Simulation summary

PBEsol run on α-quartz GeO2 (P3_121) (remark: doubtful: it includes the strain energy of another functional's geometry) finished: energy of formation = -1.6 eV per atom [experiment: formation enthalpy -554.6 kJ/mol (at 298 K, by fluorine reaction calorimetry)]
LDA (VWN) run on hcp Cu, (0001) in-plane biaxial strain of -0.8% finished: theoretical band gap = 0.0 eV [experiment: unstrained Cu (phase not stated): band gap 0 eV (a metal, no gap)]